Y4Pt4Sn3Ge (space group P-43m) by r2SCAN => cell volume per atom 23.6 Å^3/atom
CrB-type WB, (001)-oriented surface, d_slab = 9.3 Å by PBE => workfunction 4.51 eV
MnP-type NiGe, (100)-oriented surface, d_slab = 5.3 Å by PBEsol => workfunction 4.53 eV
Ga2TeSe (space group R3m), two-dimensional structure, 1 monolayer by PBE+D3(BJ) (remark: doubtful) => ionization potential (IP) 5.08 eV
Co3NiSi8 (space group Pmmm), Ga substituting for Si (next to 4 Co), 1 in 16 by LDA (remark: doubtful: it includes the strain energy of another functional's geometry) => substitution energy E_sub 0.70 eV
PdNi (space group Pmmn) by EAM (force field) => lowest optical phonon frequency at Γ (imaginary shown as negative) 106.8 cm⁻¹
In2PSb (space group R3m) by MACE-MPA-0 (machine-learned potential) => cell volume per atom 31.2 Å^3/atom
TaNbC2 (space group P-6m2), (11-20)-oriented surface, d_slab = 5.6 Å by PBEsol => workfunction 3.95 eV
Fe6Co5Ni (space group Pmmm), Cu substituting for Fe (next to 6 Co and 2 Ni), 16.7% Cu by PBEsol => DOS near EF (about ±0.4 eV) 0.790 states/eV per atom, spin polarization near the Fermi level -57.29 %, net spin magnetisation per cell 22.61 μB, largest local spin magnetic moment μ_spin 2.730 μB
CdI2-type PtSe2 by PBE+D3(BJ) => DOS near EF (about ±0.2 eV) 0.246 states/eV per atom, Fermi-surface average of vF 4.807 10⁵ m/s
rhombohedral CrCl3, two-dimensional structure, 1 monolayer by LDA => calculated bandgap energy 1.58 eV; vs experiment: CrCl3 (2D monolayer of edge-sharing CrCl6 octahedra, R-3): band gap = 2.68 eV (monolayer, film, 4.3 K, scanning tunnelling spectroscopy)
Zn4SnSiO8 (space group F-43m), neutral Zn vacancy, 28-atom cell by r2SCAN => net spin magnetisation per cell 2 μB, largest local spin magnetic moment μ_spin 0.142 μB
HfTaNb4N6 (space group Pm), substitutional oxygen on the nitrogen site (O_N) (next to 1 Hf, 3 Nb and 2 Ta), 1-in-12 replacement by r2SCAN => lattice constant a 2.991 angstrom, unit-cell parameter b 5.602 angstrom, cell length c 7.898 angstrom, average bond length at the dopant site (6 nearest neighbors) 2.261 angstrom, volume change per atom 0.331 %
WMoN2 (space group P3m1), C substituting for N (site 4 of 4), 1 in 16 by r²SCAN+rVV10 => DOS near EF (about ±0.4 eV) 0.329 states/eV per atom
InS (space group P63/mmc), two-dimensional structure, 2-layer by PBEsol => ionization potential (IP) 6.13 eV
1T-HfS2, two-dimensional structure, 2-layer by PBE+D3(BJ) => ionization potential (IP) 6.31 eV